Q: What does DFT (PBE) give for Lu2Fe3Si in P63/mmc, hexagonal?
A: The volume is 15 Å³/atom.

Measurements on TlI (Pm-3m) find a volume of 36.99 Å³/atom (diffraction).
Task: estimate the DFT (r2SCAN) result for TlI in F-43m, cubic (no spin).
Answer: volume 61 Å³/atom